First-principles data

## tetragonal Ba₂MnSbO₆ [#139]
r²SCAN results
formation energy: -2.5 eV/atom

## Na3PS4 [I-43m]
r²SCAN results
formation energy: -1.0 eV/atom

## monoclinic KLaPt₂S₆ [#12]
r²SCAN results
shear modulus: 11 GPa
Young's modulus: 29 GPa

## orthorhombic AsOCl₃ [#36]
rev-vdW-DF2 results
net magnetic moment: 0.0 μB/atom

## triclinic NaMnAsPO₇ [#1]
r²SCAN results
density: 3.87 g/cm³
energy above competing phases: 10 meV/atom
cohesive energy: 4.76 eV/atom

## matlockite-type YOCl
r2SCAN+D4 results
net magnetic moment: 0.0 μB/atom

## dolomite-type MgCd(CO3)2 [R-3]
r2SCANh results
volume: 10 Å³/atom
measured: volume = 10.30 Å³/atom (diffraction)

## tetragonal Cd₂AsCl [#115]
r2SCAN+rVV10 results
calculated band gap: 1.0 eV

## monoclinic LaCu₃Ga₄O₁₂ [#12]
r²SCAN results
density: 5.45 g/cm³
energy above competing phases: 46 meV/atom
cohesive energy: 4.78 eV/atom

## defect chalcopyrite ZnGa₂S₄
r²SCAN results
electronic permittivity by r2SCAN: 5.51

## Na2SnSe2 [P-3m1]
r2SCAN+rVV10 results
volume: 26 Å³/atom

## cubic perovskite AgNiF₃, start: r²SCAN
spin-polarised G₀W₀@r2SCAN results
margin from the conduction edge up to the lowest empty d level by G0W0 from r2SCAN: 2.70 eV